Calculated properties

tetragonal rutile SnO2, -1.2% strain applied along the [100] axis by PET-OMat-S+D3(BJ) (machine-learned potential) → orientation-averaged phonon thermal conductivity at 300 K 36.42 W/m·K, basal-plane (⊥ c) lattice thermal conductivity at T = 300 K 30.59 W/m·K, c-axis lattice thermal conductivity at 300 K 48.07 W/m·K, average lattice thermal conductivity of the isotopically pure crystal at 300 K 38.29 W/m·K [lab value: unstrained SnO2 (P42/mnm): thermal conductivity 0.302 W/(cm K) (ceramic, 310.5 K, 98 wt% SnO2, bulk density 6.56 g/cm3), thermal conductivity 98 W/(m K) (along c, 300 K); unstrained SnO2 (rutile, P42/mnm): thermal conductivity 55 W/(m K) (in the basal plane)]
Al3PAsSb (No. 156), +2.4% biaxial strain parallel to (11-20), zero out-of-plane strain by HSE06 → computed Eg (direct) 1.062 eV
Sn2Ge4Se2Te3S (No. 8) by r2SCAN (remark: doubtful: the cell and its end members may not have kept one structure) → mixing energy relative to SnGe2SeTe2 and SnGe2SeS2 in the P3m1 structure 14.63 meV/atom
CaY2Pt2Au (No. 107) by MS-B86bl → ΔHf -1.00 eV/atom